Calculated properties

LiCoCrF6 (Cmmm) / r²SCAN+U / E_form -2.86 eV/atom
Pd3TlH (Pm-3m) / r2SCAN meta-GGA / K0 151 GPa
CsC8P (C2/m) / r²SCAN+rVV10 / mean atomic volume 14.4 Å³/atom
BaMn2P2 (I4/mmm) / r²SCAN+rVV10 / theoretical Eg (direct) 0.54 eV
RbSn2IF4 (Amm2) / HSE06 hybrid DFT / mean atomic volume 25.2 Å³/atom
1T-tantalum(IV) selenide / GGA-PBE / E_form -0.80 eV/atom
FeNi3Be4 (P4/mmm) / r2SCAN meta-GGA / mean atomic volume 8.9 Å³/atom
MgIn2Se4 (magnesium indium selenide) (P-42m) / r²SCAN+rVV10 / E_form -0.91 eV/atom
KCrO2 (potassium chromite) (R-3m) / r2SCAN meta-GGA / ρ_calc 4.28 g/cc / energy relative to the most stable decomposition products -52 meV per atom / cohesion energy 4.65 eV/atom
CrGeO3(OH) (Pm) / r²SCAN+U / site magnetic moment (max.) 2.39 μ_B / Js 0.00 T / FM stabilisation energy against the most favourable competing order -38 meV per magnetic atom
anti-La2O3-type trimagnesium dinitride / HSE06 hybrid DFT / E_form -0.65 eV/atom [experiment: Mg3N2 (Ia-3): formation enthalpy = -460 kJ/mol (298 K)]
K2Co2O5 (C2/m) / r²SCAN+rVV10 / E_form -1.37 eV/atom
Ba2FeMoO6 (barium iron molybdenum oxide) (Cmcm) / r2SCAN meta-GGA / mean atomic volume 13.2 Å³/atom [experiment: Ba2FeMoO6 (Fm-3m): volume = 13.13 Å³/atom (diffraction)]
NaCrSi2O6 (C2/c) / r²SCAN+rVV10 / elastic shear modulus 81 GPa / tensile modulus 203 GPa
FePdF6 (P-1) / r²SCAN+U / E_form -2.05 eV/atom
D024 HfPd3 (P6_3/mmc) / GGA-PBE / ρ_calc 12.77 g/cc / energy relative to the most stable decomposition products -121 meV per atom / cohesion energy 5.25 eV/atom / Fermi-level density of states 0.16 per eV per atom
SrMgZn (Pnma) / GGA-PBE / ρ_calc 3.49 g/cc / cohesion energy 1.58 eV/atom / Fermi-level density of states 0.65 per eV per atom
Cs2AgCuO2 (Amm2) / HSE06 hybrid DFT / theoretical band gap 2.23 eV
Ba2Mg3CdAs4 (C222) / r²SCAN+rVV10 / E_form -1.03 eV/atom
EuBeSi (I4_1md) / r2SCAN meta-GGA / mean atomic volume 19.3 Å³/atom
LiAlSe2 (lithium aluminum diselenide) (Pna2_1) / GGA-PBE / mean atomic volume 23.8 Å³/atom
LiAuIn2 (Cmcm) / r2SCAN meta-GGA / E_form -0.39 eV/atom
Na3CrS4 (I-43m) / r2SCAN meta-GGA / ρ_calc 2.44 g/cc / energy relative to the most stable decomposition products 139 meV per atom / cohesion energy 3.32 eV/atom
N2H2S3Cl4 (C2) / r²SCAN+D4 / ρ_calc 1.82 g/cc / energy relative to the most stable decomposition products 326 meV per atom